{"formula": "CsInF₃", "sg": "Fm3̄m", "xc": "PBEsol", "calculated energy band gap [eV]": 2.63}
{"formula": "SrAu₂In", "sg": "R3̄m", "xc": "SevenNet-0 (machine-learned potential)", "remark": "without LO-TO splitting", "ω_max(Γ) [cm^-1]": 115}
{"formula": "Hf₂TiTe₆", "sg": "P3̄m1", "case": "+2% isotropic strain within the (0001) plane", "xc": "rVV10", "remark": "without LO-TO splitting", "ω_max(Γ) [cm^-1]": 219}
{"formula": "BaMg₃O₄", "sg": "Pm3̄m", "xc": "vdW-DF2", "remark": "doubtful: the gap is so narrow that the bands may be inverted", "m_e* [m_e]": 0.19}
{"formula": "Mo₄AlC₂As", "sg": "P6̄m2", "xc": "r2SCAN", "N(E) within ~0.2 eV of E_F [states/eV per atom]": 0.643}
{"formula": "RbKNa2MgZn3P4", "sg": "Cm", "xc": "PBEsol", "remark": "doubtful", "average ε_∞": 8.383, "long-wavelength index of refraction (isotropic average)": 2.895}
{"formula": "Ba₆NaCd₂In₃", "sg": "Immm", "case": "+2% isotropic strain within the (010) plane", "xc": "r2SCAN", "maximum first-shell bond length around sodium [Å]": 4.266, "out-of-plane strain ε_⊥ for the (010) orientation [%]": -1.856}
{"formula": "Cs₂ZnF₅", "sg": "P4/mmm", "case": "-1% isotropic strain within the (001) plane", "xc": "MACE-MPA-0 (machine-learned potential)", "lowest zone-centre optic mode frequency (negative when imaginary) [cm^-1]": -52.18}
{"formula": "ordered Sn₀.₂₅Ge₀.₇₅Se₂", "sg": "C2", "xc": "PBEsol", "compression modulus [GPa]": 17}
{"formula": "Sn2Bi2TeS4", "sg": "Cm", "xc": "r2SCAN", "E_form [eV per atom]": -0.37}
{"formula": "TiGaSb", "sg": "P4/nmm", "xc": "OFR2", "atomic volume [Å³ per atom]": 18.8}
{"formula": "TaW₅Nb₂", "sg": "I4/mmm", "xc": "PET-OMat-S (machine-learned potential)", "elastic constant C44 [GPa]": 73.58, "Poisson's ratio (Voigt–Reuss–Hill average)": 0.349, "aggregate compressional wave velocity V_P [km s⁻¹]": 4.762, "transverse elastic wave velocity in the polycrystal [km s⁻¹]": 2.293, "Debye temperature from elastic constants [K]": 299.4}
{"formula": "CsScO₂", "sg": "R3̄m", "xc": "PET-MAD-S 1.6 (machine-learned potential)", "elastic constant C44 [GPa]": 35.62, "Poisson's ratio (Voigt–Reuss–Hill average)": 0.249, "aggregate compressional wave velocity V_P [km s⁻¹]": 5.727, "transverse elastic wave velocity in the polycrystal [km s⁻¹]": 3.311, "Debye temperature from elastic constants [K]": 432.7}
{"formula": "BeHF", "sg": "I2₁2₁2₁", "xc": "PBEsol", "lowest zone-centre optic mode frequency (negative when imaginary) [cm^-1]": 126.1, "average ε_∞": 2.162, "long-wavelength index of refraction (isotropic average)": 1.470}
{"formula": "tin monocarbide", "sg": "P3m1", "case": "(0001) biaxial strain, ε_∥ = +2.4%, ε_⊥ = 0", "xc": "HSE06", "calculated smallest valence-to-conduction band gap at the same k-point [eV]": 1.273}
{"formula": "Zr₄GaN₂S", "sg": "P6̄m2", "xc": "PBEsol", "E_form [eV per atom]": -1.55}
{"formula": "germanium(IV) oxide", "sg": "C222₁", "measured": "GeO2 (rutile, P42/mnm): band gap = 4.6 eV (single crystal, spectroscopic ellipsometry)", "xc": "N12-SX", "calculated energy band gap [eV]": 5.59}
{"formula": "aluminum(III) oxide", "sg": "P6₃/mmc", "measured": "Al2O3 (R-3c): volume = 8.47 Å³/atom (diffraction)", "xc": "SCAN+rVV10", "atomic volume [Å³ per atom]": 9.0}
{"formula": "titanium(IV) telluride", "sg": "P6₃mc", "measured": "TiTe2 (P-3m1): band gap = 0 eV (metallic, no gap)", "xc": "N12-SX", "calculated energy band gap [eV]": 0.00}
{"formula": "CdInGaSe2Te2", "sg": "C2", "case": "at 4 GPa", "xc": "r2SCAN", "atomic volume [Å³ per atom]": 28.4}
{"formula": "Y2W2O9", "sg": "P-1", "xc": "HSE06", "calculated energy band gap [eV]": 4.43}
{"formula": "Ba₂SH₂", "sg": "P3̄m1", "case": "at p = 8 GPa", "xc": "HSE06+BSE", "index of refraction at 589 nm (excitons included)": 2.390}
{"formula": "Mg2AsP7", "sg": "P1", "case": "+1% biaxial strain in the (001) plane", "xc": "PBEsol0+SOC", "calculated smallest valence-to-conduction band gap at the same k-point [eV]": 1.800, "E(ε) − E(0) [meV per atom]": 1.477, "⟨σ_∥⟩ (tension positive) [GPa]": 1.185}
{"formula": "In5Al3N8", "sg": "Cm", "xc": "r2SCAN+rVV10", "atomic volume [Å³ per atom]": 13.4}